Task: estimate the RPBE result for B2 ScAg in Pm-3m.
Answer: volume 20.9 Å³/atom
Measurements on ScAg (Pm-3m) find a volume of 19.86 Å³/atom (diffraction).

Q: What does PBEsol give for SrBiO2I in Cmcm (-1% uniaxial strain along [100])?
A: The hole mass (harmonic mean over directions) is 1.610 m_e, the energy relative to the unstrained cell is 0.613 meV/atom and the uniaxial stress, positive in tension is -0.925 GPa.